{"formula": "ordered In₀.₃₇₅Ga₀.₃₇₅Al₀.₂₅P", "sg": "Pmm2", "case": "S incorporated on the P sublattice (SP) (next to 1 Al, 1 Ga and 2 In), 1 in 16", "xc": "r²SCAN", "lattice constant a [Å]": 3.963, "lattice constant b [Å]": 8.034, "lattice constant c [Å]": 11.24, "mean distance from the doped site to its 4 nearest neighbours [Å]": 2.533, "change in volume per atom [%]": 0.393}
{"formula": "CsTiTe2", "sg": "C2/c", "case": "neutral Cs interstitial, 32-atom cell", "xc": "CAM-B3LYP", "net spin moment of the cell [μB]": 9, "largest spin moment on one atom [μB]": 1.173}
{"formula": "ordered HfS₀.₅Se₁.₅", "sg": "P3m1", "case": "Bi incorporated on the Hf sublattice (BiHf) (next to 6 Se), 1 in 8", "xc": "r²SCAN", "remark": "doubtful: it includes the strain energy of another functional's geometry", "substitution energy [eV]": 4.75}
{"formula": "Ni₄Rh (110)", "sg": "I4/m", "case": "7.9 Å film", "xc": "PBEsol", "surface energy [J/m²]": 2.74}
{"formula": "VInGa3", "sg": "R-3m", "xc": "r²SCAN", "formation energy [eV per atom]": -0.07}
{"formula": "Sn₂Co", "sg": "I4/mcm", "case": "Sc incorporated on the Co sublattice (ScCo), 1 in 8", "xc": "AM05", "remark": "doubtful: it includes the strain energy of another functional's geometry", "substitution energy [eV]": -0.05}
{"formula": "ordered PtS₀.₆SeTe₀.₄", "sg": "P3m1", "case": "O incorporated on the S sublattice (OS) (site 3 of 3), 1 in 9", "xc": "r2SCAN+D3(BJ)", "lattice constant a [Å]": 3.716, "lattice constant c [Å]": 26.27, "mean distance from the doped site to its 3 nearest neighbours [Å]": 2.257, "change in volume per atom [%]": -0.968}
{"formula": "AgSnCrSe3", "sg": "Cmcm", "case": "(010) surface, 14.4 Å film", "xc": "PBEsol", "surface energy [J/m²]": 0.28}
{"formula": "BaAg2Sn2", "sg": "Fmmm", "xc": "AM05", "volume [Å³ per atom]": 26.3, "measured": "BaAg2Sn2 (I4/mmm): volume 26.26 Å³/atom (diffraction)"}
{"formula": "Al₄GaIr (010)", "sg": "I4₁/amd", "case": "8.4 Å film", "xc": "r²SCAN", "mean distance to the nearest neighbour [Å]": 2.490, "distance between the film's outermost nuclei [Å]": 6.651, "shortest distance between two atoms [Å]": 2.436}
{"formula": "ordered Hg₀.₂Zn₀.₈S₀.₂Te₀.₈ (100)", "sg": "Imm2", "case": "8.5 Å film", "xc": "HSE06", "mean distance to the nearest neighbour [Å]": 2.509, "distance between the film's outermost nuclei [Å]": 7.125, "shortest distance between two atoms [Å]": 2.281}
{"formula": "NaGaCl4", "sg": "P212121", "case": "K substituting for Na, 1 in 4", "xc": "N12-SX", "theoretical widest gap near the Fermi level [eV]": 6.009, "theoretical gap between filled and empty levels [eV]": 6.009}
{"formula": "Sc4GeO8", "sg": "C2/m", "case": "(110) surface, 8.9 Å film", "xc": "HSE06", "mean distance to the nearest neighbour [Å]": 1.920, "distance between the film's outermost nuclei [Å]": 8.986, "shortest distance between two atoms [Å]": 1.771}
{"formula": "ordered W₀.₂Mo₀.₈S₀.₈Se₁.₂", "case": "Br incorporated on the Se sublattice (BrSe) (site 1 of 6) in a sheet, 1 in 12", "xc": "LDA", "remark": "doubtful: it includes the strain energy of another functional's geometry", "substitution energy [eV]": 0.81}
{"formula": "Ga6Te2Se3S", "sg": "Cm", "xc": "PET-OMAD-S+D3(BJ) (machine-learned potential)", "shear modulus (Hill average) [GPa]": 20.34, "Young's modulus (Hill average) [GPa]": 50.81, "Poisson's ratio (Hill average)": 0.249}
{"formula": "MoSc₆As₂", "sg": "P6̄2m", "xc": "PBEsol", "formation energy [eV per atom]": -0.69}